compound; space group; measured; functional; volume [Å³/atom]
Ca-Mg-Rh compound CaMg2Rh2; P4/mbm; -; r²SCAN; 17.7
calcium zinc phosphide Ca2ZnP2; P2_1/c; -; r²SCAN; 21.9
La2Mn2GeSi; P4mm; -; r²SCAN; 22.5
yttrium gallium iodide Y4GaI5; C2/m; -; r2SCAN+rVV10; 33.5
Pd6Au2BP; R-3; -; r²SCAN; 15.1
Ni-Pt compound Ni3Pt7; C2/m; -; r²SCAN; 14.1
lanthanum manganese silicide LaMnSi2; Pnma; LaMnSi2 (Cmcm): volume 18.86 Å³/atom (293 K, diffraction); r²SCAN; 19.7
potassium lanthanum terbium selenide K3La2TbSe6; C2/m; -; r2SCAN+rVV10; 30.8
silver mercury aluminum sulfide AgHg2AlS4; I-42m; -; r²SCAN; 23.5
Sr-Ga-Al compound SrGa3Al; I4mm; -; r²SCAN; 21.3
Hf-Rh-Au compound Hf2RhAu6; C2/m; -; r²SCAN; 17.6
Sc-Nb-Mn compound ScNb2Mn3; P4/mmm; -; r²SCAN; 17.2
Y2AuSb4; P-4m2; -; r2SCAN+rVV10; 26.2
LaInGeSe4; P2_1; -; r2SCAN+rVV10; 28.4
Hf-Zr-Pd-Ga compound HfZrPd4Ga2; P-6m2; -; r²SCAN; 16.9
RhPt2Al2; Cmmm; -; r²SCAN; 14.4
W4SiB; P4/mcc; -; r²SCAN; 13.3
Ca-Pd-Au compound Ca8Pd5Au; I-4; -; r²SCAN; 25.0
C9H14N3O10S3Tb; P-1; -; r2SCAN+rVV10; 10.1
PdAu2Sb4; C2/m; -; r²SCAN; 23.7
calcium aluminum germanide Ca8Al2Ge; Immm; -; r²SCAN; 30.9
AcRh2Si; Cmcm; -; r²SCAN; 19.8
NaHg2IO6; R-3; -; r²SCAN; 13.1
thallium copper selenide TlCu4Se3; P4/mmm; -; r²SCAN; 19.4
yttrium manganese bromide Y7MnBr12; R-3; -; r2SCAN+rVV10; 30.7
Y7IrBr12; R-3; -; r2SCAN+rVV10; 31.1
Sc-Mg-Al compound Sc3MgAl; Cmcm; -; r²SCAN; 21.8
titanium tungsten oxide Ti3W2O12; Pbcn; -; r²SCAN; 16.4
Mg-In compound Mg7In3; C2/m; -; r²SCAN; 22.4
cesium rubidium chromium bromide Cs2RbCr2Br7; I4/mmm; -; r2SCAN+U+rVV10; 32.4
Ba-In-Ga-Bi compound Ba2In4Ga3Bi; P-4m2; -; r²SCAN; 28.6
potassium lithium telluride KLiTe2; Pnma; -; r2SCAN+rVV10; 31.8